Simulation summary

Formula, Space group, System, lab value, Theory, Remark, Result
Zn4Cd2S3Te3, "Cm, no. 8", "Hg incorporated on the Cd sublattice (Hg(Cd)) (next to 2 S and 2 Te), 1/6 substitution", -, HSE06@PBE, -, calculated widest gap near the Fermi level 1.346 eV; calculated gap between filled and empty levels 1.346 eV
germanium nitride (Ge3N4), "I-43d, no. 220", "C incorporated on the N sublattice (C(N)), 1/16 substitution", -, HSE06, -, calculated widest gap near the Fermi level 2.381 eV; calculated gap between filled and empty levels 2.381 eV; net spin moment of the cell 1 μB; largest spin moment on one atom 0.407 μB
ordered In0.75Ga0.25P, "P-43m, no. 215", "neutral In-on-Ga antisite (In(Ga)), supercell size: 32 atoms", "In0.75Ga0.25P (P63mc): band gap = 1.6 eV (nanostructure, 10 K, photoluminescence assigned to band-to-band emission)", PBE0@PBE, -, calculated widest gap near the Fermi level 2.251 eV; calculated gap between filled and empty levels 2.251 eV
B2PAs, "P-4m2, no. 115", "neutral B vacancy (V(B)), supercell size: 32 atoms", -, HSEsol, doubtful, calculated widest gap near the Fermi level 0.795 eV; net spin moment of the cell 0.250 μB; largest spin moment on one atom 0.047 μB
BST50 (BaSrTi2O6), "P4mm, no. 99", "neutral O vacancy (V(O)) (site 2 of 4), supercell size: 30 atoms", "Ba0.5Sr0.5TiO3 (alloy, Pm-3m): optical gap = 3.2 eV (film, spin-coated at 8000 rpm on Si(100), annealed 850 C, reflectance Tauc plot)", PBE, "doubtful: the moment doesn't fit the electron count, so bands are partly filled on this k-mesh", calculated widest gap near the Fermi level 1.629 eV; calculated gap between filled and empty levels 0.000 eV
AlSc3YN5, "Cm, no. 8", "neutral Y-on-Sc antisite (Y(Sc)) (site 1 of 3), supercell size: 30 atoms", -, PBE0, -, calculated widest gap near the Fermi level 1.949 eV; calculated gap between filled and empty levels 1.949 eV
orthorhombic strontium hydride, -, -, -, HSE06@PBE, -, calculated widest gap near the Fermi level 4.115 eV; calculated gap between filled and empty levels 4.115 eV
In2Ge2O7, Fd-3m, "neutral O interstitial, 44-atom cell", undoped In2Ge2O7 (C2/m): band gap = 4.43 eV, HSE06@PBE, -, calculated widest gap near the Fermi level 3.385 eV; calculated gap between filled and empty levels 3.385 eV
ordered Si0.75Ge0.25O2, "C2, no. 5", -, -, r2SCAN, -, calculated widest gap near the Fermi level 5.553 eV; calculated gap between filled and empty levels 5.553 eV
WO3, P4/nmm, "neutral W vacancy, 32-atom cell", WO3 (P21/c): band gap = 2.6 eV (n-type), PBEsol, doubtful: the cell isn't fully relaxed, calculated widest gap near the Fermi level 0.681 eV; calculated gap between filled and empty levels 0.000 eV
Ge5Si, P3m1, "Ga substituting for Ge (site 7 of 10), 2.5% Ga", -, HSE06, -, calculated widest gap near the Fermi level 0.413 eV; calculated gap between filled and empty levels 0.000 eV
Ba2Ge, "Pnma, no. 62", -, -, HSE06, -, calculated widest gap near the Fermi level 0.343 eV; calculated gap between filled and empty levels 0.343 eV
GeSi3, P-4m2, -, -, revPBE, -, calculated widest gap near the Fermi level 0.399 eV; calculated gap between filled and empty levels 0.399 eV
Cr2Rb3Cl9, "P6_3/mmc, no. 194", "W incorporated on the Cr sublattice (W(Cr)), 1/4 substitution", -, r2SCAN, doubtful, calculated widest gap near the Fermi level 1.192 eV; calculated gap between filled and empty levels 0.733 eV
LiNbO3-type lithium tantalate, -, -, band gap = 4.64 eV (optical absorption edge), HSE06@PBE, -, calculated widest gap near the Fermi level 5.675 eV; calculated gap between filled and empty levels 5.675 eV
ordered Mg0.25Cd0.75S, "Amm2, no. 38", "In incorporated on the Cd sublattice (In(Cd)) (site 2 of 2), 8.33% In doping", -, r²SCAN+D4, -, calculated widest gap near the Fermi level 1.752 eV; calculated gap between filled and empty levels 0.000 eV
β-Mg2P2O7, C2/m, "neutral O vacancy (site 2 of 3), 33-atom cell", -, HSE06@PBE, -, calculated widest gap near the Fermi level 6.717 eV; calculated gap between filled and empty levels 6.717 eV
CsSbS2, P21/c, -, -, HSE06@PBE, -, calculated widest gap near the Fermi level 2.457 eV; calculated gap between filled and empty levels 2.457 eV
ordered MgSe0.75Te0.25, "P3m1, no. 156", "neutral Te vacancy (V(Te)), supercell size: 32 atoms", -, HSE06@PBE, -, calculated widest gap near the Fermi level 1.797 eV; calculated gap between filled and empty levels 1.797 eV
SnPb3O4, I4mm, "Cu substituting for Sn, 1 in 4", -, optB88-vdW, -, calculated widest gap near the Fermi level 0.595 eV; calculated gap between filled and empty levels 0.595 eV
CdMg3F8, C2/m, "O substituting for F (site 3 of 3), 6.25% O", -, HSE06@PBE, doubtful, calculated widest gap near the Fermi level 3.757 eV
Ga2InScO6, "P-3m1, no. 164", -, -, LDA, -, calculated widest gap near the Fermi level 2.103 eV; calculated gap between filled and empty levels 2.103 eV
strontium titanate (SrTiO3), "P4/mmm, no. 123", +1.5% biaxial strain in the (001) plane, "unstrained SrTiO3 (Pm-3m): band gap = 3.2 eV (powder, photoelectrochemical photocurrent spectrum)", PBE0, -, calculated widest gap near the Fermi level 4.019 eV; calculated gap between filled and empty levels 4.019 eV
ordered In0.5Al0.5N, "Cm, no. 8", "+1% biaxial strain in the (10-10) plane, indexed on the ordered cell", "In0.5Al0.5N (alloy, wurtzite, P63mc): optical gap = 2.56 eV (film, sputtered on sapphire, degenerate n-type 10^20-10^21 cm-3, Burstein-Moss shifted)", HSE06@PBE, -, calculated widest gap near the Fermi level 1.923 eV; calculated gap between filled and empty levels 1.923 eV